Computed values

* 6H-SiC (space group P63mc): PBE lattice constant a 3.094 Å, lattice constant c 15.18 Å, density 3.175 g/cm³, mean distance to the nearest neighbour 1.894 Å, shortest distance from C to its first shell of neighbours 1.893 Å, longest distance from C to its first shell of neighbours 1.903 Å [observed: a = 3.081, c = 15.117 Å (6H, high purity), density 3.2 g/cm³ (α (6H))]
* Fe3Co3Pt2 (space group Pmmm): optB88-vdW formation energy -0.10 eV/atom
* tetragonal AuZr2 (space group I4/mmm): PBE density 9.873 g/cm³, mean distance to the nearest neighbour 2.996 Å, lattice constant a 3.305 Å, lattice constant c 11.68 Å, mean distance from the Au site to its 12 nearest neighbours 3.099 Å [observed: a = 3.272, c = 11.5 Å (diffraction)]
* trigonal Ga3In2N6Y (space group P3m1): PET-OMAD-S (machine-learned potential) (remark: without LO-TO splitting) highest zone-center phonon 703 cm-1
* hexagonal HgS2Zn (space group P63mc): PBE hole mass (harmonic mean over directions) 0.159 m_e
* CaGa (space group Cmcm): PET-OMat-S (machine-learned potential) volume 26.3 Å³/atom
* monoclinic BiLiO6TiZr (space group Cm): PBEsol theoretical smallest direct gap 3.143 eV
* cubic Ga2LiNi (space group Fm-3m): MACE-MPA-0 (machine-learned potential) (remark: without LO-TO splitting) highest zone-center phonon 382 cm-1
* trigonal HfN3WZr (space group P3m1): LDA density of states within about 0.2 eV of the Fermi level 0.442 states/eV per atom
* Bi4S3Te3 (space group C2/m): r²SCAN+D4 (remark: doubtful: it includes the strain energy of another functional's geometry) formation energy -0.32 eV/atom
* h-boron nitride, -1.2% biaxial strain in the (0001) plane: rev-vdW-DF2 lattice constant a 2.480 Å, lattice constant c 6.535 Å, density 2.368 g/cm³, mean distance to the nearest neighbour 1.432 Å, shortest distance from N to its first shell of neighbours 1.432 Å, longest distance from N to its first shell of neighbours 1.432 Å [observed: unstrained BN (hexagonal, P63/mmc): a = 2.5, c = 6.65 Å, density 2.25 g/cm³ (theoretical)]
* monoclinic AlAs6Ga5 (space group Cm): PBE lattice constant a 7.057 Å, lattice constant b 12.22 Å, lattice constant c 7.057 Å, density 4.775 g/cm³, mean distance to the nearest neighbour 2.491 Å, β of the conventional cell 109.5 °
* hexagonal ReS8Ti3 (space group P-6m2): WC magnetic moment 0.00 μB/atom
* rutile ZnF2 (space group P42/mnm): PBE lowest optical phonon at the zone centre (negative if imaginary) 68.37 cm⁻¹, mean electronic relative permittivity 2.540, long-wavelength refractive index (mean over directions) 1.594, birefringence (extraordinary less ordinary index) 0.034 [observed: refractive index 1.497 (rutile, single crystal)]
* trigonal AlGa2Sb3 (space group P3m1), P3m1 order with 17% unlike pairs: PBE+D4 formation energy -0.09 eV/atom
* trigonal InN3Sc2 (space group P-3m1): PBE theoretical band gap 1.05 eV